DFT results

1. Cu2NiSn (Cmcm): BLYP (remark: doubtful: it includes the strain energy of another functional's geometry) formation energy 0.13 eV per atom; vs experimental value: Cu2NiSn (alloy, Fm-3m): formation enthalpy = -56.39 kJ/mol (298 K, tin solution drop calorimetry)
2. TiP-type ZrAs (112̄0) surface (P6₃/mmc), film 3.8 angstroms in thickness: LDA work function 4.82 eV
3. rock-salt HfC (Fm-3m), neutral C vacancy, 32-atom cell: LDA mean outward shift of the defect site's first shell of neighbours 0.073 Å, largest shift of a host atom 0.073 Å
4. ferroelectric NaNO₂ (110) surface, film 15.2 angstroms in thickness: PBE calculated smallest direct gap 2.414 eV; vs experimental value: bulk NaNO2 (Imm2): optical gap = 3.14 eV (293 K)
5. Ti₂PtNiGe₂ (112̄0) surface (R3m), film 6.1 angstroms in thickness: BLYP work function 3.57 eV
6. As₂Se₃, isolated sheet: PBEsol ionization energy 5.13 eV
7. CSi3 (R3m), (11-20) surface, 8.2 Å film: PBE work function 4.65 eV
8. AlCl₃ (R3̄c), neutral aluminum self-interstitial, 32-atom simulation cell: PBE largest shift of a host atom 1.144 Å
9. Ga₂NAs (112̄0) surface (R3m), film 3.6 angstroms in thickness: PBEsol surface energy 0.25 J/m²
10. TlSe-type InTlTe₂ (101) surface, film 8.1 angstroms in thickness: PBEsol (remark: doubtful: the cells may differ in a second way, such as a distortion that only some of them made, so their differences needn't come from the stated change) mean distance to the nearest neighbour 2.851 Å, distance between the film's outermost nuclei 8.165 Å, shortest distance between two atoms 2.656 Å
11. alpha-GeSe (Pnma), isolated sheet, 3L: LDA ionization energy 4.93 eV; vs experimental value: GeSe (orthorhombic (GeS-type, Pnma)): ionisation energy = 5.47 eV (photoemission)
12. W3AlC2 (P63/mmc), Cr substituting for W (3-fold site), 5.56% Cr: PBEsol lattice constant a 3.027 Å, lattice constant c 18.51 Å, mean distance from the doped site to its 3 nearest neighbours 1.957 Å, change in volume per atom -0.673 %
13. hexagonal diamond Si (P63/mmc), (10-10) surface, 13.3 Å film, hydrogen-capped: HSEsol calculated band gap 1.29 eV; vs experimental value: bulk Si (4-layer polytype, P63/mmc): band gap = 1.2 eV (optical transmission)
14. BiAsO4 (P21/c), neutral H interstitial, 24-atom cell, from the pure elements: r2SCAN formation energy 0.91 eV
15. Ge₂SiC₃ (Cm): PBE bulk modulus 172 GPa
16. ZrTi₂TaVN₅ (Imm2): SCAN (remark: doubtful: it includes the strain energy of another functional's geometry) energy of mixing from ZrTi2V2N5 and ZrTi2Ta2N5 in the Immm structure -47.31 meV/atom